With r2SCAN meta-GGA, we obtain for intermetallic BaLaY2Pt4 [No. 59] a calculated band gap of 0.00 eV.
Calculations on HgGa2S4 (mercury gallium sulfide) [No. 82] with HSE06+D3 yield a calculated band gap of 2.79 eV. In the lab, it shows a band gap of 2.84 eV.